{"formula": "trigonal Sc6O6SeS2", "sg": "P-31m, #162", "xc": "HSE06", "calculated smallest direct gap [eV]": 2.926}
{"formula": "triclinic C14H30Cl2N4O8", "sg": "P1, #1", "xc": "r²SCAN-L", "calculated smallest direct gap [eV]": 4.756}
{"formula": "tetragonal CuAgB2Se4", "sg": "I-4, #82", "xc": "ωB97X", "calculated smallest direct gap [eV]": 7.042}
{"formula": "trigonal Zr3Pt2S7Se3", "sg": "P3m1, #156", "xc": "revPBE0", "calculated smallest direct gap [eV]": 2.013}
{"formula": "monoclinic Ag3I2ClBr6", "sg": "C2/m, #12", "xc": "HSE06", "calculated smallest direct gap [eV]": 1.380}
{"formula": "trigonal ordered Zr0.2Ti0.8O2", "sg": "P-3m1, #164", "xc": "r²SCAN+D3(BJ)", "calculated smallest direct gap [eV]": 2.931, "experiment": "Zr0.2Ti0.8O2 (I41/amd): band gap = 3.29 eV (nanostructure, UV/vis spectroscopy)"}
{"formula": "orthorhombic barium metasilicate", "sg": "P2_12_12_1, #19", "case": "-2.4% biaxial strain parallel to (100)", "xc": "GLLB-SC", "calculated smallest direct gap [eV]": 8.865}
{"formula": "Zn6SSe2Te3", "sg": "Pmm2", "xc": "r²SCANh", "calculated smallest direct gap [eV]": 2.067}
{"formula": "monoclinic potassium chloroaurate", "sg": "P2_1/c, #14", "xc": "HSE06@PBE", "calculated smallest direct gap [eV]": 2.737}
{"formula": "rhombohedral Mg2InSbO6", "sg": "R3, #146", "case": "+2% [0001] uniaxial strain", "xc": "TASK", "calculated smallest direct gap [eV]": 4.033}
{"formula": "SrNiO3", "sg": "P63mc", "xc": "LDA", "calculated smallest direct gap [eV]": 1.259}
{"formula": "orthorhombic InGaS3", "sg": "Cmc2_1, #36", "case": "-2.4% biaxial strain parallel to (010)", "xc": "mTASK", "calculated smallest direct gap [eV]": 3.457, "experiment": "unstrained InGaS3 (P61): band gap = 2.73 eV (imaging spectroscopic ellipsometry)"}
{"formula": "rhombohedral GeAs2Te4", "sg": "R-3m, #166", "xc": "HSE06", "calculated smallest direct gap [eV]": 0.482}
{"formula": "beta-indium(II) selenide", "xc": "GW (G0W0 from PBE)", "calculated smallest direct gap [eV]": 1.225, "experiment": "band gap = 1.34 eV (12 K, photoluminescence)"}
{"formula": "monoclinic ordered Ga0.25Al0.75P0.5Sb0.5", "sg": "Cm, #8", "xc": "DD-r²SCANH", "calculated smallest direct gap [eV]": 1.309}
{"formula": "Ag2ZnSiS2Te2", "sg": "C2", "xc": "r2SCAN", "calculated smallest direct gap [eV]": 1.128}